Compound, Space group, Case, Functional, Cell volume per atom [A^3/atom], experiment
In6GaAs2Sb5, R3m, -, DFT-PBEsol, 31.9, -
monoclinic C18H8N4O2, C2/m, at a pressure of 2 GPa, DFT (LDA), 8.3, "C18H8N4O2 (C2/m) at ambient pressure: volume 10.04 Å³/atom (296 K, diffraction)"